Simulation summary

With r2SCAN meta-GGA, we obtain for Th2S3-type Ti2O3 in Pnma a ΔH_f of -3.16 eV atom⁻¹. Measurements on Ti2O3 (β, R-3c) find a formation enthalpy of -1520.9 kJ/mol (298 K).
Calculations on monoclinic Au1 Mg2 O6 Ta1 in P2₁/m with r2SCAN meta-GGA yield a ΔH_f of -2.25 eV atom⁻¹.
With r2SCAN+rVV10, we obtain for orthorhombic Cu2 La1 Sb2 in Cmcm a ΔH_f of -0.62 eV atom⁻¹.
With r2SCAN+rVV10, we obtain for KInTe2 in I4/mcm a ΔH_f of -0.88 eV atom⁻¹.
Calculations on monoclinic S1 Se1 Tl1 in C2 with r2SCAN+rVV10 yield a ΔH_f of -0.15 eV atom⁻¹.
Calculations on tetragonal Ag1 Cu2 Sb1 Te4 in I4̄ with HSEsol yield a ΔH_f of -0.11 eV atom⁻¹.
Calculations on tetragonal Ag1 In1 Se4 Sn1 in I4̄ with r2SCAN+rVV10 yield a ΔH_f of -0.47 eV atom⁻¹.
Calculations on cubic Cd3 Mg1 S4 in P4̄3m with HSEsol yield a ΔH_f of -0.96 eV atom⁻¹.
Calculations on rock-salt SnS with r2SCAN meta-GGA yield a ΔH_f of -0.39 eV atom⁻¹. When SnS (Pnma) is measured, the formation enthalpy is -100 kJ/mol, or -0.5182 eV/atom (298 K).
With r2SCAN meta-GGA, we obtain for tetragonal Co1 Ga1 Zr4 in P4/mcc (ISPIN = 1) a ΔH_f of -0.32 eV atom⁻¹.
With r2SCAN meta-GGA, we obtain for Sc2TiO5 in Cmc21 a ΔH_f of -3.66 eV atom⁻¹.
With r2SCAN+rVV10, we obtain for tetragonal As1 Ge1 Te2 Zr2 in P4̄m2 a ΔH_f of -0.98 eV atom⁻¹.
Calculations on cubic Ba1 Cl8 Cs6 in Fm3̄m with r2SCAN meta-GGA yield a ΔH_f of -2.37 eV atom⁻¹.
With HSE06 hybrid DFT, we obtain for monoclinic Cd1 Mg5 S6 in C2/m a ΔH_f of -1.42 eV atom⁻¹.
With r2SCAN meta-GGA, we obtain for tetragonal Cs1 Cu1 Mg1 S2 in I4̄m2 a ΔH_f of -1.22 eV atom⁻¹.
Calculations on L10 PdZn with r2SCAN meta-GGA yield a ΔH_f of -0.60 eV atom⁻¹.
Calculations on monoclinic Al4 Mo1 in Cm with r2SCAN meta-GGA yield a ΔH_f of -0.26 eV atom⁻¹.
Calculations on triclinic Re1 Te2 in P1̄ with r2SCAN+rVV10 yield a ΔH_f of -0.11 eV atom⁻¹.
With DFT (PBEsol), we obtain for InGaTe3 in Cc a ΔH_f of -0.27 eV atom⁻¹.
Calculations on trigonal Al2 Ga3 Nd3 O14 Sn1 in P321 with r2SCAN meta-GGA yield a ΔH_f of -2.88 eV atom⁻¹.
With r2SCAN meta-GGA, we obtain for Ca2Si in Fm-3m a ΔH_f of -0.55 eV atom⁻¹. When Ca2Si (Pnma) is measured, the formation enthalpy is -168 kJ/mol (powder, 298 K, Knudsen effusion mass spectrometry and microbalance).
Calculations on orthorhombic Na5 O4 Y1 in Immm with HSE06 hybrid DFT yield a ΔH_f of -1.82 eV atom⁻¹.
With r2SCAN+rVV10, we obtain for tetragonal Be1 Te4 Zn3 in I4̄2m a ΔH_f of -0.51 eV atom⁻¹.
Calculations on orthorhombic S3 Sb1 Sc1 in Pnma with r2SCAN+rVV10 yield a ΔH_f of -1.27 eV atom⁻¹.
Calculations on monoclinic Rb1 S3 Si1 Tl1 in C2/m with r2SCAN+rVV10 yield a ΔH_f of -1.01 eV atom⁻¹.
Calculations on Ag3TeSe4 in Cmmm with r2SCAN+rVV10 yield a ΔH_f of -0.06 eV atom⁻¹.
Calculations on 2H-SiC in P6₃mc with r2SCAN+rVV10 yield a ΔH_f of -0.32 eV atom⁻¹. When SiC (β, cubic, F-43m) is measured, the formation enthalpy is -65.3 kJ/mol (298 K).
With r2SCAN meta-GGA, we obtain for monoclinic N6 Ta3 Y1 in P2₁/m a ΔH_f of -1.38 eV atom⁻¹.
With HSE06 hybrid DFT, we obtain for orthorhombic Mn1 O5 V2 in Cmcm a ΔH_f of -2.50 eV atom⁻¹.
Calculations on monoclinic Cu1 Mo1 O5 Zn1 in C2/m with r2SCAN+U yield a ΔH_f of -1.57 eV atom⁻¹.
Calculations on rhombohedral F16 Mn7 in R3̄ with r2SCAN+U yield a ΔH_f of -2.86 eV atom⁻¹.
Calculations on rhombohedral In1 Sc1 Te2 in R3̄m with r2SCAN meta-GGA yield a ΔH_f of -1.00 eV atom⁻¹.